DFT results

Within optB88-vdW, AgBa8Rh3 (R-3m, No. 166) is found to have a density of electronic states g(E) within roughly 0.4 eV on either side of the Fermi level of 0.634 states/eV per atom. Within r2SCAN+SOC, a (110)-oriented surface of MoRu2Ti3 (P4/mmm, No. 123) (8.7 Å thick film) is found to have a surface energy per unit area of 2.67 J/m^2. Within r2SCAN meta-GGA, a slab cut parallel to the (10-11) plane of SrZn2 (approximately 14 Å thick, with Ca on the outermost Sr sites) is found to have a density of electronic states g(E) within roughly 0.2 eV on either side of the Fermi level of 0.683 states/eV per atom. Within r2SCAN meta-GGA, AgAuLa2 (Pmn2_1, No. 31) is found to have a mass per unit volume of 8.633 g/cc, a ⟨d_NN⟩ of 3.103 Å, a unit cell dimension a of 4.915 Å, a unit-cell edge length b of 7.681 Å, a unit-cell edge length c of 5.937 Å and an average distance from Au to its 9 nearest neighbors of 3.180 Å. Pb5S6Sn (C2/m, No. 12) was studied in HSE06 hybrid DFT, where its calculated E_g (direct) equals 0.608 eV. Al3PdTa2 (P6_3/mmc, No. 194) was studied in MS-PBEl (remark: doubtful: it includes the strain energy of another functional's geometry), where its formation enthalpy equals -0.55 eV/atom. Within r2SCAN+rVV10, Co substituting for Li in H3LiMg (R-3, No. 148) (1 of 8 replaced) is found to have a M_tot per cell of 2 Bohr magnetons and a highest spin moment of any atom of 1.732 Bohr magnetons. Within revTPSS, Sn3GeC4 (P-43m) is found to have a formation enthalpy of 0.60 eV/atom. alpha-Li2IrO3 (C2/m) was studied in SevenNet-l3i5 (machine-learned potential), where its bulk modulus B equals 103 GPa. As measured, it has a bulk modulus of 106 GPa (single crystal, synchrotron single-crystal XRD to 3.8 GPa). A neutral Ga vacancy in Sc3NiGa3Si2 (P31m) (27-atom cell, from the pure elements) was studied in r2SCAN meta-GGA, where its E_form equals 1.32 eV. Within HSE06 hybrid DFT, a neutral Ge self-interstitial in Ge3Si6Sn (I-4m2, No. 119) (30-atom cell, μ_i = μ_i(pure element)) (remark: doubtful: it includes the strain energy of another functional's geometry) is found to have an E_form of 4.09 eV. Within PBEsol+D3(BJ), Bi substituting for Se in Ag2HgGeS2Se2 (Fmm2) (1 in 8) is found to have a calculated energy separation between the highest filled and lowest empty states of 0.000 eV. A (010)-oriented surface of zirconium oxide (C2/m, No. 12) (16.3 Å thick film) was studied in PET-MAD-S 1.6 (machine-learned potential), where its surface energy per unit area equals 1.49 J/m^2. When ZrO2 (monoclinic, P21/c) is measured, the mean surface energy is 3.4 J/m² (surface enthalpy, anhydrous surface, averaged over facets, calorimetry on nanoparticles). Within WC, a (010)-oriented surface of CrHf2N3 (Immm, No. 71) (8.9 Å thick film) is found to have a density of electronic states g(E) within roughly 0.2 eV on either side of the Fermi level of 0.231 states/eV per atom, a near-E_F spin polarization of -48.82 % and a highest spin moment of any atom of 2.989 Bohr magnetons. NbNiAl2 (P4/mmm) was studied in DFT (PBEsol), where its stiffness matrix element C13 equals 128.7 GPa, its stiffness matrix element C33 equals 219.2 GPa, its stiffness matrix element C44 equals 122.0 GPa, its ν (Hill average) equals 0.285, its speed of sound (longitudinal, polycrystalline) equals 6.691 km/s and its aggregate shear-wave velocity V_S equals 3.670 km/s. Within HISS, Nb2PdSi2 (P4/mbm, No. 127) is found to have a density of electronic states g(E) within roughly 0.2 eV on either side of the Fermi level of 0.419 states/eV per atom. Within vdW-DF2, Lu3Ni2Ru4Y3 (I4/mmm, No. 139) (remark: doubtful: it includes the strain energy of another functional's geometry) is found to have an alloy formation enthalpy from the P4/mmm parent compounds Y3Ru2Ni and Lu3Ru2Ni of 3.426 meV/atom. Within r2SCAN meta-GGA, H4Mg4PRa4Sb3 (P3m1, No. 156) is found to have an electron effective mass of 0.40 m₀. Within r2SCAN meta-GGA, Ag5Sn (C2/m) is found to have a unit cell dimension a of 5.120 Å, a unit-cell edge length b of 8.873 Å, a unit-cell edge length c of 5.117 Å, a mass per unit volume of 9.964 g/cc, a ⟨d_NN⟩ of 2.945 Å and a β (conventional cell) of 109.4 deg. Sn substituting for In (site 1 of 2) in InO3Sc (R3, No. 146) (1 of 8 replaced) was studied in r2SCAN+rVV10, where its calculated largest spacing between adjacent energy levels near the Fermi level equals 3.268 eV and its calculated energy separation between the highest filled and lowest empty states equals 0.000 eV. Within DFT-LDA, a neutral Al vacancy in Al4CaMg (F-43m, No. 216) (48-atom cell, μ_i = μ_i(pure element)) (remark: doubtful: it includes the strain energy of another functional's geometry) is found to have an E_form of 0.86 eV. Within DFT (PBEsol), a neutral Pt vacancy (next to 6 Co, 2 Ni and 4 Pt) in Co5NiPt6 (Immm, No. 71) (36-atom simulation cell) is found to have a density of electronic states g(E) within roughly 0.4 eV on either side of the Fermi level of 1.248 states/eV per atom, a near-E_F spin polarization of -52.31 %, a M_tot per cell of 35.94 Bohr magnetons and a highest spin moment of any atom of 1.911 Bohr magnetons. Ti substituting for Zr (15-fold site) in MgNZr3 (Cmcm, No. 63) (1 of 18 replaced) was studied in HSE06 hybrid DFT, where its substitution energy E_sub equals 0.46 eV. Within DFT-LDA, a (110)-oriented surface of BeMgSe2 (I-42d, No. 122) (6.0 Å thick film) is found to have an EA of 3.69 eV.